DFT results

NbAl₅ (P6₃22), uniaxial ε_[0001] = +1.6%, ε⊥ = 0
functional: DFT (PBE)
remark: without LO-TO splitting
highest phonon wavenumber at q = 0 (without LO–TO splitting): 339 cm-1

Rb2La2Sb2O (Imm2)
functional: DFT (PBE)
E_f: -1.18 eV atom⁻¹

Au2ScGaS4 (P-3m1)
functional: SevenNet-0 (machine-learned potential)
compression modulus: 54 GPa

Hg2SnSe2Te (Imm2)
functional: DFT (PBEsol)
crystal density: 8.820 g/cc
avg. NN distance rNN: 2.854 angstrom
unit cell dimension a: 4.157 angstrom
unit cell dimension b: 5.817 angstrom
c lattice constant: 12.54 angstrom
average distance from the Hg site to its 6 nearest neighbors: 2.935 angstrom

Co3Sn2S2 (R-3m), +3% biaxial strain in the (10-10) plane
functional: DFT (PBE)
largest local spin magnetic moment μ_spin: 0.419 Bohr magnetons
elastic strain energy: 13.88 meV/atom
average in-plane normal stress (+ tensile, − compressive): 4.602 GPa
experiment: unstrained Co3Sn2S2 (rhombohedral shandite, R-3m): ordered moment = 0.33 μB (single crystal, for Co, 10 K, SQUID hysteresis loop)

Pb₂SnTiO₆ (Fm3̄m)
functional: DFT (r2SCAN)
volume per atom: 12.9 Å³/atom

IrCuAl₂ (P4mm)
functional: BLYP
mean density of states in a window of roughly ±0.2 eV centred on EF: 0.472 states/eV per atom
⟨vF⟩: 4.081 10⁵ m/s

Al₄SnO₈ (C2/m), biaxial ε∥ = -1.5%, (001) plane
functional: rigid-ion Morse (force field)
elastic strain energy: 5.421 meV/atom
average in-plane normal stress (+ tensile, − compressive): -5.687 GPa